Compound; Symmetry; System; Theory; Remark; Result; experimental value
cubic Fe₇Co; Im3̄m; (001) biaxial strain, ε = -1.2%; EAM (force field); -; "energy relative to the unstrained cell 1.955 meV/atom; mean in-plane stress, positive in tension -2.216 GPa"; -
delta′-Ti₂N; -; -; PBE+rVV10L; -; density of states within about 0.2 eV of the Fermi level 0.422 states/eV per atom; -
hexagonal Mo₃VTe₈; P6̄m2; -; LDA; -; calculated band gap 0.0 eV; -
tetragonal ZrSiO₄; P4̄m2; -; PBE; -; calculated smallest direct gap 2.321 eV; -
hexagonal WBiI; P6̄m2; -; rev-vdW-DF2; -; "lattice constant a 3.394 Å; lattice constant c 15.32 Å; density 11.29 g/cm³; mean distance to the nearest neighbour 2.866 Å"; -
Cs2PbSnBr6; P4/mmm; -; PBE0; -; calculated band gap 2.5 eV; -
HfTiO4; I-4m2; +0.75% shear strain between [110] and [001]; GW (G0W0 from PBE); doubtful: the cells may differ in a second way, such as a distortion that only some of them made, so their differences needn't come from the stated change; calculated band gap 4.3 eV; HfTiO4 (orthorhombic, Pbcn): optical gap = 3.42 eV (film, as deposited, indirect allowed transition, XPS Hf:Ti 0.48:0.52, optical absorption)
trigonal Bi₄SeS; P3̄m1; -; rev-vdW-DF2; -; "lattice constant a 4.173 Å; lattice constant c 23.94 Å; density 8.711 g/cm³; mean distance to the nearest neighbour 2.991 Å"; -
orthorhombic Ge₃Si₅; Amm2; -1.6% axial strain in the [010] direction; r²SCAN; -; calculated band gap 0.5 eV; -
Ga4PSb3; Pmm2; on the lattice of In4PSb3; SCAN; -; density of states within about 0.2 eV of the Fermi level 0.037 states/eV per atom; -
Heusler FeCo₂Ge; -; -; PBEsol; -; formation energy -0.2 eV/atom; formation enthalpy = -46 kJ/mol (give or take 0.022, at 298 K, by direct synthesis calorimetry)
cubic TaS₂; Pa3̄; -; r²SCAN; -; volume 19 Å³/atom; TaS2 (Fmm2): volume = 35.06 Å³/atom (diffraction)